DFT results

According to DFT-PBE, Sr2HfNbO6 (P4/mmm) has a mean atomic volume of 13.8 Å³ per atom.
At the DFT-PBE level, MoRuSi (P-62m, No. 189) shows a DOS at the Fermi level of 1.227 states/eV per atom.
At the PW91 level, tetragonal WO3 (P4/nmm, No. 129) (biaxially strained by -0.5% in the (100) plane) shows a calculated band gap of 0.37 eV. Experimentally, unstrained WO3 (phase not stated) has a band gap of 2.8 eV (indirect, approximate).
According to Stillinger-Weber (force field), ordered CdS0.6Se0.4 (R3m, No. 160) has a lowest optical phonon frequency at Γ (imaginary shown as negative) of 46.06 cm-1.
At the DFT-HSE06 level, MgScS2I (I-4m2, No. 119) (constrained to the MgScSe2I lattice) shows a calculated direct gap E_g,dir of 2.999 eV.
According to CHGNet 0.3.0 (machine-learned potential), NaCl-type CdTe has a Hill shear modulus of 3.10 GPa, an E_VRH of 9.10 GPa, a c11 of 48.79 GPa, a c12 of 48.27 GPa, a c44 of 9.10 GPa and an isotropic Poisson ratio (VRH) of 0.469. In the lab, CdTe (F-43m) shows a shear modulus of 14.2 GPa. In the lab, CdTe (cubic, F-43m) shows a Young's modulus of 36.52 GPa. In the lab, CdTe (zincblende, F-43m) shows a Poisson's ratio of 0.41.
According to DFT-r2SCAN, Ta3TiSi8 (C222) (-1.2% uniaxial strain along [010]) has a mean atomic volume of 14.3 Å³ per atom.
According to DFT-PBEsol, CdBeSSe (P3m1, No. 156) has a CBM effective mass of 0.15 mₑ.
At the GLLB-SC level, Ca2OF2 (Cmmm, No. 65) (at a pressure of 4.5 GPa) shows a CBM effective mass of 0.70 mₑ.
At the PET-OMat-S (machine-learned potential) level, LiInS2 (R3m) (remark: without LO-TO splitting) shows a highest-frequency Γ mode without LO–TO splitting of 389 cm-1. Measurements on LiInS2 (Pna21) find a highest zone-centre phonon of 400 cm⁻¹ (at room temperature, by infrared reflectivity, on a single crystal).
According to DFT-PBEsol, CaCu5-type YCo5 has a net magnetization of 1.18 μB/atom. In the lab, it shows a saturation moment per atom of 1.402 μB (CaCu5 type hexagonal, single crystal, 4 K, SQUID magnetometry).
According to MACE-MPA-0 (machine-learned potential), Pd2PtNi5 (Cmmm, No. 65) has a lowest optical phonon frequency at Γ (imaginary shown as negative) of 85.04 cm-1.
According to DFT-PBEsol, TiSn (P63/mmc, No. 194) has a D(E) averaged from about 0.2 eV below to about 0.2 eV above E_F of 0.421 states/eV per atom and an average Fermi velocity of 2.718 10⁵ m/s.
According to HSE06@PBE, ordered Ge0.5Sn0.5O (P4/nmm, No. 129) has a calculated direct gap E_g,dir of 1.478 eV.
According to DFT-PBE, Sn5Bi (R-3m, No. 166) (constrained to the In5Bi lattice) has a D(E) averaged from about 0.2 eV below to about 0.2 eV above E_F of 0.468 states/eV per atom.
According to DFT (LDA), MgCdZn6O8 (Cm, No. 8) (biaxially strained by -0.5% in the (001) plane) has a hole effective mass (harmonic mean over directions) of 0.511 mₑ.
According to SevenNet-l3i5+D3(BJ) (machine-learned potential), MoSSe (Cm) (+0.5% biaxial strain in the (100) plane) has a strain energy of 0.650 meV/atom and a ⟨σ_∥⟩ (tension positive) of 1.096 GPa.
According to DFT (LDA), Ca2NI (R-3m, No. 166) (remark: doubtful: it includes the strain energy of another functional's geometry) has a formation energy per atom of -1.56 eV per atom.
According to r2SCAN+rVV10, AgMo3 (Pm-3m, No. 221) has a calculated band gap of 0.00 eV.
According to DFT-PBE, IrCuAl2 (P4/mmm) (at 4 GPa) has a mean atomic volume of 13.2 Å³ per atom.
According to DFT-PBEsol, Ba2ZrTiO6 (P4mm, No. 99) has a mean atomic volume of 13.7 Å³ per atom.
According to DFT-PBEsol, AlP (P63mc) (on the lattice of AlAs) has a K_0 of 52 GPa. In the lab, unstrained AlP (F-43m) shows a bulk modulus of 95 GPa.
At the HSE06@PBE level, Hf2Zr2S3Se5 (P3m1, No. 156) shows a calculated direct gap E_g,dir of 1.918 eV.
At the PBEsol+D3 level, trigonal Se (remark: doubtful: the gap is so narrow that the bands may be inverted) shows a CBM effective mass of 0.05 mₑ.
At the DFT-PBE level, PbHg2SSe2 (P-3m1) shows a lowest optical phonon frequency at Γ (imaginary shown as negative) of -78.02 cm-1.
At the GFN1-xTB (tight binding) level, ordered Ge0.75Si0.25 (P3m1, No. 156) (ε_[1-100] = +1.2%, uniaxial) shows a mean atomic volume of 23.9 Å³ per atom.
At the TPSS level, ScInO3 (R3c, No. 161) ((10-10) biaxial strain, ε_∥ = +1.5%, ε_⊥ = 0) shows a CBM effective mass of 0.38 mₑ.
At the DFT-PBE level, bcc Sb shows a mean atomic volume of 27.0 Å³ per atom. In experiments on Sb (R-3m), the volume is 29.96 Å³/atom (4 K, diffraction).
At the DFT-PBEsol level, BaCaTi2O6 (Fm-3m, No. 225) (biaxially strained by -2.4% in the (001) plane) shows a CBM effective mass of 0.53 mₑ.
According to WC, a sheet of AuBr (+3% in-plane uniaxial strain perpendicular to the shortest lattice vector) has an electron affinity of 3.24 eV.
According to optB88-vdW, In2GaAlO6 (Cm, No. 8) ([100], [010] shear strain component = +4.5%) (remark: doubtful) has a hole effective mass (harmonic mean over directions) of 2.578 mₑ.
According to AM05, HfGeSi2O8 (Imm2, No. 44) ((001) biaxial strain, ε_∥ = +2%, ε_⊥ = 0) has a calculated band gap of 2.46 eV.